PBE predicts that the point defect Te_As in trigonal Al₃P₂As (P3m1) (1 of 4 replaced) has a substitution energy E_sub of 1.22 eV.

PBEsol predicts that a (110)-oriented orthorhombic ScVGe₄ surface (F222) (6.5 Å slab) has an average nearest-neighbour interatomic distance of 2.544 Å, a distance between the top and bottom atomic planes of the slab of 5.785 Å and a shortest nearest-neighbor distance of 2.491 Å.

PBE+D3(BJ) predicts that a free-standing 2D crystal of monoclinic Sn₄Se₅S₃ (Cm) (1L nanosheet) has an energy of cleavage of 0.35 J/m2.

PBEsol predicts that a (010)-oriented monoclinic MgCd₂HgSe₄ surface (Cm) (4.3 Å slab) has an EA of 3.90 eV.

PBEsol gives the (110) surface of CoNiCu (I4mm) (5.2 Å film) a work function Φ of 4.88 eV.

r2SCAN+rVV10 predicts that Br substituting for Se in Mo2S2SeTe (P3m1) (1 in 4) (remark: doubtful: it includes the strain energy of another functional's geometry) has a substitution energy E_sub of 1.09 eV.

PBEsol predicts that rhombohedral Sc₂BiAlO₆ (R3) has a cell volume per atom of 11.8 Å³/atom.

PBE gives hexagonal SnSiC₂ (P6₃mc) a hole effective mass (harmonic mean over directions) of 0.489 m_0, a G_Hill of 115.7 GPa, a VRH Young's modulus of 279.4 GPa, a C11 of 320.7 GPa and a C12 of 87.89 GPa.

vdW-DF-C09 gives a (110)-oriented zincblende boron phosphide surface (F4̄3m) (6.4 Å slab) an EA of 5.07 eV.

PBE predicts that NbCo2Al (P4/mmm) has a compression modulus of 194 GPa.

r2SCAN+D3(BJ) predicts that a free-standing 2D crystal of rhombohedral GaS (gallium(II) sulfide) (R3̄m) (3-layer) has a calculated band gap of 2.25 eV. As measured, GaS (3-layer polytype, R-3m) has a band gap of 2.55 eV (film, room-temperature photoluminescence).

LDA predicts that monoclinic Pt₂NiCd (C2/m) has a lattice constant a of 9.057 Å, a b of 2.770 Å, a lattice parameter c of 4.715 Å, a density of 16.12 g/cm3, an average nearest-neighbour interatomic distance of 2.656 Å and an interaxial angle β in the conventional cell of 102.2 °.

r2SCAN predicts that the point defect B_C in trigonal TaVC (P3m1) (1 of 9 replaced) has an electronic density of states near the Fermi level (within about 0.4 eV) of 0.451 states/eV per atom.

LDA predicts that a (100)-oriented tetragonal YAg₂ surface (I4/mmm) (3.6 Å slab) has a work function Φ of 3.65 eV.

PBE predicts that orthorhombic CoNiGe₂ (Pmn2₁) has an electronic density of states near the Fermi level (within about 0.4 eV) of 0.451 states/eV per atom.

PBE predicts that CaMnSi (P4/nmm) has a lattice constant a of 3.934 Å and a lattice parameter c of 7.760 Å. When it is measured, a = 4.178, c = 7.158 Å (diffraction).

PBEsol gives NiRuSi4 (P4/mmm) an electronic density of states near the Fermi level (within about 0.4 eV) of 0.325 states/eV per atom.

PBEsol+D3(BJ) gives the point defect Vac_Cd⁰ (site 1 of 5) in monoclinic Cd₅S₃Se₂ (Cm) (vs. pure elements, 30 atoms/cell) (remark: doubtful: it includes the strain energy of another functional's geometry) a formation enthalpy of 4.07 eV.

PBEsol predicts that GaAlPSb (R3m) has a calculated minimum vertical band gap of 0.270 eV.

r2SCAN predicts that the point defect Zn_Hg in trigonal CdHgTe₂ (P3m1) (1 of 9 replaced) has a substitution energy E_sub of -0.69 eV.

PBE gives Ge2SnN4 (R3m) a density of 6.646 g/cm3, an average nearest-neighbour interatomic distance of 2.003 Å, a lattice constant a of 6.069 Å, a lattice parameter c of 15.04 Å and an avg. distance from Sn to its 4 NNs of 2.100 Å.

optB88-vdW predicts that the (11-20) surface of SrZn2As2 (P-3m1) (6.4 Å film) has a calculated band gap of 0.65 eV.

PBE predicts that the point defect Zn_Al in tetragonal PtCuAl₄ (I422) (1 of 16 replaced) has an electronic density of states near the Fermi level (within about 0.4 eV) of 0.374 states/eV per atom.

LAK predicts that Li3Cl2I (I4/mmm) (remark: doubtful: it includes the strain energy of another functional's geometry) has an E_form of -1.83 eV/atom.